Simulation summary

According to PET-OMat-S (machine-learned potential), Mn3SnN [R-3m] (at 4 GPa) (remark: doubtful) has a volume per atom of 11.8 Å³ per atom.
According to DFT (PBE), Na3Er3NiAs4 [P63mc] has a volume per atom of 22.4 Å³ per atom.
At the PET-MAD-S 1.6 (machine-learned potential) level, Cu2SSe [P3m1, No. 156] shows a volume per atom of 18.6 Å³ per atom.
According to vdW-DF-C09, K2TaNbO6 [P4mm] (-1% biaxial strain in the (001) plane) has a volume per atom of 12.6 Å³ per atom.
According to PET-OMat-S (machine-learned potential), Ti2Si3C3Sn2 [R3m, No. 160] has a volume per atom of 15.7 Å³ per atom.
According to AM05, Zn4TeO7 [F-43m, No. 216] has a volume per atom of 13.5 Å³ per atom.
At the DFT (PBE) level, AlN [Fm-3m, No. 225] shows a volume per atom of 8.4 Å³ per atom. As measured, AlN (P63mc) has a volume of 10.43 Å³/atom (diffraction).
At the MEAM (force field) level, MnFeCo3Ni3 [P4mm, No. 99] (ε_[001] = +4.5%, uniaxial) shows a volume per atom of 11.4 Å³ per atom.
According to r²SCAN+D3(BJ), Sn2SSe3 [P-3m1, No. 164] (pressurized to 1 GPa) has a volume per atom of 24.6 Å³ per atom.
According to GFN1-xTB (tight binding), BAs [Fmm2] has a volume per atom of 17.6 Å³ per atom. In the lab, BAs (F-43m) shows a volume of 13.63 Å³/atom (diffraction).
At the rev-vdW-DF2 level, ScGe2InTe5 [P3m1, No. 156] (pressurized to 1 GPa) shows a volume per atom of 28.4 Å³ per atom.
According to SevenNet-l3i5 (machine-learned potential), Sr2PNbO6 [P4/mmm, No. 123] has a volume per atom of 12.6 Å³ per atom.
At the r²SCAN+D3(BJ) level, InGaSe2 [R3m, No. 160] shows a volume per atom of 27.0 Å³ per atom.
At the PET-MAD-S 1.6 (machine-learned potential) level, ScIn3N4 [Pm-3m, No. 221] (ε_[111] = +2.4%, uniaxial) shows a volume per atom of 12.5 Å³ per atom.
According to DFT (PBEsol), Cs4Au6S5 [P31m] has a volume per atom of 32.2 Å³ per atom. Measurements on it find a volume of 32.04 Å³/atom (diffraction).
At the rev-vdW-DF2 level, AlB3N4 [Pm, No. 6] (ε_[100] = +2%, uniaxial) shows a volume per atom of 7.7 Å³ per atom.
According to DFT (PBEsol), VMnAs [P4/nmm, No. 129] (remark: doubtful) has a volume per atom of 12.8 Å³ per atom. When VMnAs (P4/nmm) is measured, the volume is 14.97 Å³/atom (diffraction).
At the DFT (PBE) level, Cd3CTe [Pmmm, No. 47] shows a volume per atom of 23.4 Å³ per atom.
At the DFT-LDA level, HfTa2NbC4 [R3m, No. 160] shows a volume per atom of 11.0 Å³ per atom.
According to DFT-LDA, TaSbO5 [Pm, No. 6] has a volume per atom of 13.5 Å³ per atom.
At the PET-MAD-S 1.6 (machine-learned potential) level, SnGe [Pmma, No. 51] (pressurized to 6 GPa) shows a volume per atom of 26.4 Å³ per atom.
According to vdW-DF-C09, wurtzite GaP [P63mc] has a volume per atom of 20.7 Å³ per atom. Experimentally, GaP (F-43m) has a volume of 20.24 Å³/atom (diffraction).
According to DFT (PBEsol), CsRbPb2Cl6 [P4/mmm, No. 123] has a volume per atom of 35.3 Å³ per atom.
According to MS2, rock-salt KF (pressurized to 12 GPa) has a volume per atom of 15.3 Å³ per atom. In experiments on KF (Fm-3m) at ambient pressure, the volume is 19.11 Å³/atom (diffraction).
According to DFT-LDA, CaMoS2Cl [I-4m2, No. 119] has a volume per atom of 22.7 Å³ per atom.
At the DFT (PBEsol) level, wurtzite SiC (from an initial WZ structure) shows a volume per atom of 10.3 Å³ per atom. As measured, SiC (P63mc) has a volume of 10.34 Å³/atom (diffraction).
At the DFT-LDA level, SnZnO2 [P4mm, No. 99] shows a volume per atom of 16.1 Å³ per atom.
At the DFT (PBE) level, WIr [P4/mmm, No. 123] shows a volume per atom of 15.2 Å³ per atom. In experiments on WIr (Pmma), the volume is 14.78 Å³/atom (diffraction).
According to SevenNet-l3i5 (machine-learned potential), Li2TaNbSe6 [P4/m, No. 83] has a volume per atom of 23.9 Å³ per atom.
According to DFT (PBE), Pt2Si3 [P63/mmc] (-0.8% biaxial strain in the (0001) plane) has a volume per atom of 16.1 Å³ per atom.
According to PET-OMAD-S (machine-learned potential), AlB2-type YB2 (ε_[1-100] = -1.5%, uniaxial) has a volume per atom of 11.7 Å³ per atom. Experiment gives unstrained YB2 (P6/mmm) a volume of 11.98 Å³/atom (diffraction).
According to PET-OMat-S (machine-learned potential), CdS [P3m1, No. 156] (+1.5% (0001) biaxial strain) has a volume per atom of 26.6 Å³ per atom. In experiments on unstrained CdS (F-43m), the volume is 24.81 Å³/atom (diffraction).